Experiment gives undoped PtS2 (P-3m1) a band gap of 0.7 eV (powder, quoted from Hulliger). With DFT (LDA), we obtain for Hf substituting for Pt in 1T-PtS2 [P-3m1] (1 in 9) a calculated largest energy gap near the Fermi level of 0.721 eV and a calculated energy of the lowest unoccupied state relative to the highest occupied state of 0.721 eV.

With MS-B86bl, we obtain for a neutral O interstitial in TlCdAsBr6 [P312] (27-atom cell) a calculated largest energy gap near the Fermi level of 1.814 eV and a calculated energy of the lowest unoccupied state relative to the highest occupied state of 1.814 eV.

Experimentally, undoped Ca3V2O8 (R3c) has a band gap of 3.55 eV (powder, UV-vis diffuse reflectance). With DD-RSH-CAM, we obtain for a tantalum dopant on a vanadium site in monoclinic calcium vanadium oxide (Ca₃V₂O₈) [C2/m] (1/8 substitution) a calculated largest energy gap near the Fermi level of 6.977 eV and a calculated energy of the lowest unoccupied state relative to the highest occupied state of 6.977 eV.

With DFT-HSE06, we obtain for Ag substituting for Hg in CdHgZn2Se4 [Pm] (1 in 4) a calculated largest energy gap near the Fermi level of 1.143 eV and a calculated energy of the lowest unoccupied state relative to the highest occupied state of 0.000 eV.

With DFT-HSE06, we obtain for rhombohedral Ca1 H1 Sb1 Zn1 [R3̄m] a calculated largest energy gap near the Fermi level of 1.131 eV and a calculated energy of the lowest unoccupied state relative to the highest occupied state of 1.131 eV.

With DFT-HSE06, we obtain for monoclinic scandium indium gallium nitride (ScIn₃Ga₄N₈) [Pm] a calculated largest energy gap near the Fermi level of 1.807 eV and a calculated energy of the lowest unoccupied state relative to the highest occupied state of 1.807 eV.

Calculations on a chlorine dopant on a sulfur site (site 1 of 5) in triclinic S5 Se5 Sn3 Zr2 [P1] (1/10 substitution) with HLE17 yield a calculated largest energy gap near the Fermi level of 0.274 eV and a calculated energy of the lowest unoccupied state relative to the highest occupied state of 0.000 eV.

With SCAN0, we obtain for monoclinic magnesium vanadium oxide (Mg₂VO₃) [C2/m] a calculated largest energy gap near the Fermi level of 4.417 eV, a calculated energy of the lowest unoccupied state relative to the highest occupied state of 4.417 eV and a highest spin magnetic moment among all atomic sites of 2.602 μB.

In the lab, undoped ScCuO2 (3-layer polytype, R-3m) shows an optical gap of 3.88 eV (powder, UV-vis absorption spectra). With DFT-HSE06, we obtain for La substituting for Sc in delafossite ScCuO2 [R-3m] (1 in 13) a calculated largest energy gap near the Fermi level of 3.589 eV and a calculated energy of the lowest unoccupied state relative to the highest occupied state of 3.589 eV.

With r2SCAN+SOC, we obtain for hexagonal O4 P1 Tl3 [P6₃] a calculated largest energy gap near the Fermi level of 2.773 eV and a calculated energy of the lowest unoccupied state relative to the highest occupied state of 2.773 eV.

Calculations on neutral germanium on the hafnium site in monoclinic Ge1 Hf1 Na2 Se4 [P2/m] (32-atom supercell) with M08-HX (remark: doubtful) yield a calculated largest energy gap near the Fermi level of 1.781 eV and a calculated energy of the lowest unoccupied state relative to the highest occupied state of 1.781 eV.

With DFT-r2SCAN, we obtain for a germanium dopant on an antimony site (site 4 of 6) in monoclinic indium gallium aluminum antimonide (In₂GaAl₃Sb₆) [Pm] (1/24 substitution) a calculated largest energy gap near the Fermi level of 0.755 eV and a calculated energy of the lowest unoccupied state relative to the highest occupied state of 0.000 eV.

Calculations on a selenium dopant on a sulfur site (site 2 of 6) in monoclinic Cd5 Pb3 S6 Te2 [Cm] (1/12 substitution) with DFT-PBEsol yield a calculated largest energy gap near the Fermi level of 0.861 eV and a calculated energy of the lowest unoccupied state relative to the highest occupied state of 0.861 eV.

In the lab, AgInO2 (R-3m) shows a band gap of 2.0 eV. With DFT-HSE06, we obtain for delafossite AgInO2 [R-3m] a calculated largest energy gap near the Fermi level of 1.620 eV and a calculated energy of the lowest unoccupied state relative to the highest occupied state of 1.620 eV.

Calculations on Ga substituting for Pt in Li2PtH6 [Fm-3m] (1 in 8) with M05-2X yield a calculated largest energy gap near the Fermi level of 2.202 eV, a calculated energy of the lowest unoccupied state relative to the highest occupied state of 0.000 eV, a total magnetic moment per cell of 1 μB and a highest spin magnetic moment among all atomic sites of 0.087 μB.

Calculations on a neutral vacant aluminum site (site 3 of 3) in monoclinic scandium aluminum nitride (Sc₄Al₃N₇) [Cm] (42-atom supercell) with HISS (remark: doubtful: the moment doesn't fit the electron count, so bands are partly filled on this k-mesh) yield a calculated largest energy gap near the Fermi level of 0.621 eV, a calculated energy of the lowest unoccupied state relative to the highest occupied state of 0.000 eV, a total magnetic moment per cell of 1.5 μB and a highest spin magnetic moment among all atomic sites of 0.635 μB.